Calculations on o-triiron boride (021) with r2SCAN yield a work function φ of 4.43 eV.
Calculations on the (001) surface of YBi12Cu6O14Se6 (P4mm) with RPBE yield a RPBE adsorption energy of O of 0.72 eV, a CO adsorption energy (RPBE) of -0.58 eV and a ΔE_O* − ΔE_CO* from RPBE of 1.30 eV.
With r2SCAN, we obtain for FeCoB8 (P2/m) a net spin moment of 0.15 Bohr magnetons per atom.
With r2SCAN, we obtain for LaY<sub>2</sub>ScNi<sub>4</sub> (Pmm2, no. 25) a ΔH<sub>f</sub> of -0.34 eV/atom.
Calculations on PrOs2 (Fd-3m) with HSE06 (remark: 4f levels left out) yield a calculated E<sub>gap</sub> of 0.00 eV.
With r2SCAN, we obtain for Mg3Co6IrZnP6 (R-3m) a cell volume per atom of 12.2 Å^3/atom.
Calculations on Zr<sub>3</sub>WReOsSi<sub>3</sub> (Pm, no. 6) with r2SCAN yield a ΔH<sub>f</sub> of -0.78 eV/atom.
Calculations on Ag<sub>3</sub>TaSe<sub>4</sub> (P-43m, no. 215) with r²SCAN+rVV10 yield a shear modulus of elasticity of 9 GPa and an E of 25 GPa.
With r²SCAN+rVV10, we obtain for the (100) surface of LiVO3·H2O (P21/m) a surface energy per unit area of 0.42 J/m².
With r2SCAN, we obtain for TaPt<sub>5</sub>Be (P4/mmm, no. 123) an average formation energy E<sub>f</sub> for a vacancy set of 1.32 eV.
With r²SCAN+rVV10, we obtain for BaIn<sub>2</sub>Te<sub>2</sub>Se<sub>2</sub> (Pnma, no. 62) a calculated density of 6.19 g cm⁻³, an energy relative to competing phases of 109 meV/atom and a cohesive energy of 3.54 eV/atom.
Calculations on the (010) surface of Zr4W3Mo3Re2 (C2/m) with r2SCAN yield a surface energy per unit area of 3.04 J/m².
With r2SCAN, we obtain for Fe<sub>9</sub>Ga (100) (P4/m, no. 83) a work function φ of 4.43 eV.
Calculations on bismuth scandate (Pnma, no. 62) with HSE06 yield a calculated E<sub>gap</sub> of 3.82 eV.
With HSE06, we obtain for LaCuOTe (P4/nmm) a calculated E<sub>gap</sub> of 2.21 eV. In the lab, it shows a band gap of 2.31 eV (293 K, optical absorption edge).
With r2SCAN, we obtain for a neutral Co vacancy in Nb10Co2Pt3 (Pmn21) (Co-rich) an E<sub>form</sub> of 2.18 eV.